Computed values

formula, space group, system, functional, volume per atom [Å3/atom], measured
BaSrRu2O6, No. 38, -0.5% uniaxial strain along [001], MACE-MPA-0 (machine-learned potential), 13.2, -
GaInO3, No. 161, -, LDA, 10.9, GaInO3 (P63/mmc): volume = 11.42 Å³/atom (diffraction)
IrWO5, No. 38, +1.6% biaxial strain in the (001) plane, MACE-MPA-0 (machine-learned potential), 14.0, -
Ti4CN3, No. 12, +1.6% uniaxial strain along [100], GFN1-xTB (tight binding), 9.4, -
IrSb3, No. 204, -0.8% uniaxial strain along [111], r²SCAN, 25.3, unstrained IrSb3 (Im-3): volume = 24.73 Å³/atom (diffraction)
Cd2SSe, No. 115, -, MACE-MPA-0 (machine-learned potential), 28.2, -
Ti3Ta2Ru4Cu, No. 99, -0.8% biaxial strain in the (001) plane, GGA-PBEsol, 14.5, -
In2AuSb, F-43m, -, MACE-MPA-0 (machine-learned potential), 25.1, -
In5GaAs6, No. 8, +2.4% biaxial strain in the (001) plane, r²SCAN, 28.5, -
hexagonal BaVSe3, -, +2% biaxial strain in the (0001) plane, GGA-PBE, 26.2, unstrained BaVSe3 (P63/mmc): volume = 24.87 Å³/atom (diffraction)
In2GaP3, No. 44, -, r²SCAN, 23.8, -
Al4PAs2Sb, No. 25, +0.5% uniaxial strain along [001], GGA-PBEsol, 23.8, -
SnSi6C3, No. 8, -, PET-MAD-S 1.6 (machine-learned potential), 13.8, -
BaCuBi, No. 194, at 1 GPa, WC, 28.8, BaCuBi (P63/mmc) at ambient pressure: volume = 30.43 Å³/atom (diffraction)
SrCd4S5, No. 166, at 3 GPa, GGA-PBEsol, 20.2, -
osbornite (TiN), -, -1% uniaxial strain along [110], MEAM (force field), 9.5, unstrained TiN (Fm-3m): volume = 9.49 Å³/atom (diffraction)
BAs, No. 194, -1.5% biaxial strain in the (0001) plane, GFN1-xTB (tight binding), 16.6, unstrained BAs (F-43m): volume = 13.63 Å³/atom (diffraction)
WP, No. 187, +1% uniaxial strain along [11-20], SevenNet-l3i5 (machine-learned potential), 14.5, unstrained WP (Pnma): volume = 14.39 Å³/atom (diffraction)
WAl3, I4/mmm, -, PET-OMat-S (machine-learned potential), 15.2, -
PbSi3C2Ge2, No. 156, -, GGA-PBEsol, 17.6, -
Rb2TaNbO6, No. 123, -, r²SCAN, 13.2, -
W3MoGeSi7, No. 6, -, GGA-PBEsol, 13.6, -
L12 HfAl3, Pm-3m, -, SCAN, 16.6, -
Ti2NbVSi4, No. 47, +1.5% biaxial strain in the (001) plane, GGA-PBEsol, 14.4, -
Al2AsSb, No. 160, +1% biaxial strain in the (11-20) plane, r2SCAN+rVV10, 26.3, -
Na2TaBiO6, No. 225, at 12 GPa, GGA-PBEsol, 12.3, -
NbWMo2S8, Cm, -, GFN1-xTB (tight binding), 16.9, -
In4GaSb5, No. 160, at 6 GPa, LDA, 29.7, -
YCu4Al8, I4/mmm, -1.5% biaxial strain in the (001) plane, GGA-PBEsol, 14.6, -
NaMoSO, R3m, +1% biaxial strain in the (0001) plane, GGA-PBEsol, 13.5, -
Sr3HfTi2O9, P4/mmm, -1.2% uniaxial strain along [001], SevenNet-0 (machine-learned potential), 12.9, -
CsCrP2Se7, C2, +1% uniaxial strain along [100], GGA-PBE, 31.9, -